| formula | symmetry | system | theory | remark | result | measured |
|---|---|---|---|---|---|---|
| AgBiP2S6 | P-1, #2 | on the r2SCAN+rVV10 structure | B3LYP | it relaxed far from the starting structure | calculated band gap 2.3 eV | band gap 1.7 eV (powder, 295 K, diffuse reflectance) |
| MgZn2-type GdRu2 | - | - | LDA | - | μ_spin(Gd) 6.95 Bohr magnetons; μ_spin(Ru) 0.10 Bohr magnetons | - |